Computed values

At the PBE+D4 level, AlSb in P63/mmc shows a volume of 22.9 Å³ per atom. Experiment gives AlSb (F-43m) a volume of 28.86 Å³/atom (diffraction).
According to DFT (LDA), magnesium metasilicate in C2/m, No. 12 ((100) biaxial strain, ε = -1.5%) (remark: without LO-TO splitting) has a highest zone-center phonon frequency of 1062 cm⁻¹. Measurements on unstrained MgSiO3 (R-3) find a highest zone-centre phonon of 802 cm⁻¹ (powder, 293 K, Raman spectroscopy).
According to DFT-PBEsol, Li₂TaNbO₆ in C2, No. 5 has a volume of 11.9 Å³ per atom.
According to PET-OMat-S (machine-learned potential), YNi₂P₂ in I4/mmm, No. 139 has a volume of 14.1 Å³ per atom.
According to DFT-PBE, PtNiCu₃ in P3m1, No. 156 has a computed band gap of 0.00 eV.
According to DFT-PBE, HgRuP₂ in R3m, No. 160 has a formation energy of 0.12 eV per atom.
At the DFT-r2SCAN level, RuNi₃Si₄ in Pm, No. 6 ((001) biaxial strain, ε = +1%) shows a density of states within about 0.2 eV of the Fermi level of 0.216 states/eV per atom.
At the DFT-r2SCAN level, Sc₃Ga₂AlN₆ in Cm, No. 8 (at p = 16 GPa) shows a lattice constant a of 10.93 Å, a lattice constant b of 3.306 Å, a lattice constant c of 7.509 Å, a density of 4.730 g/cm³, a mean distance to the nearest neighbour of 1.927 Å and a shortest distance from N to its first shell of neighbours of 1.806 Å.
At the GFN1-xTB (tight binding) level, W₃MoSe₈ in Imm2, No. 44 ((010) biaxial strain, ε = -4.5%) (remark: doubtful) shows a hole mass (harmonic mean over directions) of 0.837 m_e.
At the DFT-r2SCAN level, HfMo2N3 in C2/m (C2/m order with 33% unlike pairs) shows a computed band gap of 0.00 eV.
According to PBE+U, SrCo₂Si₂O₇ in Pmn2₁, No. 31 has a volume of 13.7 Å³ per atom.
At the DFT-r2SCAN level, double perovskite LiSr₂ReO₆ in Fm3̄m, No. 225 (uniaxially strained by +2% along [111]) shows an energy relative to the unstrained cell of 2.619 meV/atom and a uniaxial stress, positive in tension of 3.432 GPa.
According to DFT-PBE, B₃Al₂As₅ in C2, No. 5 has a hole mass (harmonic mean over directions) of 0.234 m_e, a shear modulus (Hill average) of 71.17 GPa, a Young's modulus (Hill average) of 171.6 GPa, a Poisson's ratio (Hill average) of 0.205 and a Vickers hardness (empirical estimate) of 10.75 GPa.
At the PET-OMat-S (machine-learned potential) level, alpha-NaMnO2 in C2/m shows a volume of 11.3 Å³ per atom. As measured, it has a volume of 10.70 Å³/atom (diffraction).
At the SevenNet-l3i5 (machine-learned potential) level, MgZnO₂ in P4̄m2, No. 115 shows a volume of 12.3 Å³ per atom.
At the DFT-r2SCAN level, a sheet of WSe2 shows an ionization potential of 5.33 eV.